Compound  Symmetry  Case  Method  Remark  Result  experiment
ordered Sn0.5Si0.5C  R3m  (0001) plane strained biaxially by +2.4%, remaining dimensions unchanged  PET-OMAD-S (machine-learned potential)  -  strain energy Es 17.71 meV atom⁻¹; direction-averaged in-plane stress σip (positive for tension) 8.526 GPa  -
LaScO3  R-3c  at 4 gigapascals  HSEsol  -  computed bandgap 5.80 eV  LaScO3 (Pnma) at ambient pressure: band gap = 6.0 eV (onset of optical conductivity)
Eu2IrGa3  P63/mmc  -  PBE+U  -  computed band gap on the k-point mesh, which may exceed the true gap (0 if below 0.1 eV) 0.00 eV  -
InTlBi2  P3m1  at 6 gigapascals  PBEsol  -  relative volume change -12.28 %  -
Zn2SeTe  P3m1  -  LDA  -  computed Eg^dir 0.434 eV  ZnSe0.5Te0.5 (alloy, F-43m): band gap = 2.12 eV
InSbSe2Te  R3m  -  PET-OMAD-S+D3(BJ) (machine-learned potential)  -  K0 51 GPa  -
CrTi2ZrN4  P2/m  -  SCAN  doubtful: it includes the strain energy of another functional's geometry  formation energy -1.55 eV atom⁻¹  -
CdZrN2  R-3m  -  revTPSS  -  computed bandgap 1.70 eV  -